{"formula": "PtIr2Mn5N", "sg": "P4/mmm", "xc": "r²SCAN", "volume [Å³ per atom]": 13}
{"formula": "PBr4Cl5", "sg": "P1", "xc": "r2SCAN+rVV10", "volume [Å³ per atom]": 31}
{"formula": "BiNi2LaAs", "sg": "P4/nmm", "xc": "r²SCAN", "volume [Å³ per atom]": 20}
{"formula": "PtHgF4", "sg": "I4/mcm", "xc": "r²SCAN", "volume [Å³ per atom]": 14}
{"formula": "antiperovskite manganese copper nitride", "xc": "GGA-PBE", "volume [Å³ per atom]": 11}
{"formula": "NaSnSb", "sg": "P63mc", "xc": "GGA-PBE", "volume [Å³ per atom]": 33}
{"formula": "gallium arsenate", "sg": "P-421m", "xc": "r2SCAN+rVV10", "volume [Å³ per atom]": 9, "expt.": "GaAsO4 (P3121): volume = 13.63 Å³/atom (293 K, diffraction)"}
{"formula": "DyB3O6", "sg": "C2", "xc": "r2SCAN+rVV10", "volume [Å³ per atom]": 11}
{"formula": "CoB9N9", "sg": "R3m", "xc": "r²SCAN", "volume [Å³ per atom]": 6}
{"formula": "NaHg2TiF6", "sg": "C2", "xc": "r2SCAN+U", "volume [Å³ per atom]": 18}
{"formula": "K2AgFeCl6", "sg": "P21/c", "xc": "r2SCAN+rVV10", "volume [Å³ per atom]": 24}
{"formula": "RhAgCs2Cl6", "sg": "P4/mmm", "xc": "r2SCAN+rVV10", "volume [Å³ per atom]": 26}
{"formula": "Tl2Bi3O4Br3", "sg": "P4/mmm", "xc": "r2SCAN+rVV10", "volume [Å³ per atom]": 22}
{"formula": "Ir3V", "sg": "I4/mmm", "xc": "GGA-PBE", "volume [Å³ per atom]": 14, "expt.": "Ir3V (Pm-3m): volume = 13.83 Å³/atom (diffraction)"}
{"formula": "Hf2KO3F3", "sg": "P-6", "xc": "r²SCAN", "volume [Å³ per atom]": 11}
{"formula": "Na2CsSb", "sg": "P-3m1", "xc": "r2SCAN+rVV10", "volume [Å³ per atom]": 36}